Q: What does PBE+D3(BJ) give for AsSbSeTe₂ (space group R3m, #160) (remark: doubtful: the gap is so narrow that the bands may be inverted)?
A: The hole mass (harmonic mean over directions) is 0.122 m_e.

Task: estimate the r²SCAN+rVV10 result for ordered Ge₁.₅Si₀.₅C (space group P3m1, #156) (P = 2 GPa).
Answer: lattice constant a 3.027 Å, lattice constant c 11.27 Å, density 5.013 g/cm³, mean distance to the nearest neighbour 1.968 Å, shortest distance from Ge to its first shell of neighbours 1.966 Å and longest distance from Ge to its first shell of neighbours 2.504 Å

Task: estimate the DFT-PBE result for MnVB₈ (space group P2/m, #10).
Answer: volume 7.5 Å³/atom

Task: estimate the DFT-PBEsol result for Sc₂O₃ (space group R-3, #148).
Answer: volume 12.1 Å³/atom
In experiments on Sc2O3 (Ia-3), the volume is 11.96 Å³/atom (diffraction).

Q: What does PET-OMAD-S (machine-learned potential) give for Zr4CdAlC2 (space group P-6m2) (+1.5% biaxial strain in the (0001) plane)?
A: The volume is 17.7 Å³/atom.

Q: What does DFT-PBEsol give for ordered PtPdGe₀.₅Si₁.₅ (space group Pm, #6)?
A: The formation energy is -0.64 eV/atom.

Task: estimate the PET-OMat-S (machine-learned potential) result for TaWB4 (space group P-6m2).
Answer: volume 9.5 Å³/atom

Q: What does DFT-PBE give for ordered Hf₀.₅Ti₀.₅Si (space group P2₁/m, #11)?
A: The volume is 16.1 Å³/atom.